DFT results

According to DFT (LDA), Al3P2As in P3m1, no. 156 (+1.5% uniaxial strain along [0001]) has an average volume per atom of 20.9 A^3/atom.

According to PBE+U, NaV11O17 in Cm has a cell parameter a of 10.50 Å, a cell parameter along the b axis of 6.061 Å, a unit cell dimension c of 12.55 Å and a conventional unit cell angle β of 104.3 °.

At the GFN1-xTB (tight binding) level, indium gallium aluminum nitride (In2Ga3AlN6) in Cm, no. 8 shows a K0 of 90 GPa.

At the DFT-PBEsol level, B20 CoGe in P213 (+1.8% shear strain between [001] and [110]) shows an energy relative to the unstrained structure of 1.160 meV atom⁻¹ and a shear stress of 1.736 GPa.

According to AM05, cubic SrTiO3 in Pm-3m (+1.5% biaxial strain in the (001) plane) has a conduction-band effective mass of 0.57 m₀. Measurements on SrTiO3 (Pm-3m) find an electron mass of 1.3 m_e (density-of-states, degenerate n-type, Schottky barrier tunnelling).

According to PET-OMAD-S (machine-learned potential), tantalum niobium carbide (TaNbC2) in R-3m, no. 166 (+1.2% biaxial strain in the (0001) plane) has an average volume per atom of 11.1 A^3/atom.

At the DFT-r2SCAN level, nickel tungsten oxide (NiWO4) in P2/c, no. 13 (-1.5% biaxial strain in the (001) plane) (remark: doubtful) shows a hole eff. mass (directional harmonic avg.) of 1.575 m₀.

At the DFT-HSE06 level, strontium calcium tantalum oxide (SrCaTa2O6) in P4/mmm, no. 123 (at 8 GPa) shows a theoretical E_gap of 0.00 eV.

According to DFT (LDA), intermetallic Ga4Sn3Pb in I-42m, no. 121 (remark: doubtful: it includes the strain energy of another functional's geometry) has a ΔHf of 0.12 eV per atom.

According to DFT-PBE, a nanosheet of NbOS has a density of states within about 0.2 eV of the Fermi energy of 1.193 states/eV per atom.

According to DFT-PBE, silver copper selenide (AgCu3Se2) in R-3m, no. 166 has a ΔHf of 0.00 eV per atom.

At the DFT-PBEsol level, a sheet of CdCl2 shows an in-plane ⟨Y2D⟩ of 26.80 N/m.

According to revTPSS, lead titanium oxide (PbTiO3) in Pm-3m, no. 221 (on the lattice of PbHfO3) has a K0 of 98 GPa. Experimentally, unstrained PbTiO3 (tetragonal perovskite, P4mm) has a bulk modulus of 85.7 GPa (X-ray diffraction).

At the DFT-PBEsol level, a nanosheet of boron nitride (BN) shows an E_vac − E_CBM of 1.30 eV.

According to DFT-r2SCAN, indium gallium telluride (In3GaTe4) in Cmmm, no. 65 has a theoretical E_gap of 0.00 eV.

According to DFT-r2SCAN, diplatinum silicide (Pt2Si) in Pnma, no. 62 has a density of states within about 0.4 eV of the Fermi energy of 0.148 states/eV per atom.

According to r²SCAN+D3(BJ), WMoS3Se in P3m1, no. 156 (+1.2% biaxial strain in the (0001) plane) has a conduction-band effective mass of 0.41 m₀.

According to DFT-PBE, PbHgSSe in Pmm2 has an average volume per atom of 28.2 A^3/atom.

According to HSE03, niobium(IV) oxide (NbO2) in I41/a, no. 88 (+1.5% biaxial strain in the (001) plane) has a theoretical E_gap of 0.85 eV. In experiments on NbO2 (distorted rutile (low-temperature tetragonal), I41/a), the band gap is 0.57 eV (film, 20 nm, FTIR reflectance and transmittance).

At the r²SCAN+rVV10 level, SrBaRu2O6 in I-42m shows a density of states within about 0.2 eV of the Fermi energy of 0.263 states/eV per atom, a spin polarisation near the Fermi level of -76.17 % and a largest single-site spin moment (m_max) of 1.151 Bohr magnetons.

According to BLYP+U, MnBiS2Cl in C2/m, no. 12 (+2% biaxial strain in the (001) plane) has a magnetic moment of 1.00 μB per atom.

According to revPBE, InGa5P5As in P3m1 (+2% uniaxial strain along [0001]) has an energy relative to the unstrained structure of 3.634 meV atom⁻¹ and a tension-positive uniaxial stress of 2.564 GPa.

At the DFT-HSE06 level, a nanosheet of calcium magnesium iodide (CaMg2I6) shows a theoretical E_gap of 4.61 eV.

According to DFT (LDA), dicopper oxide (Cu2O) in Pn-3m, no. 224 has a lowest zone-centre optic mode frequency (negative when imaginary) of 57.58 cm⁻¹.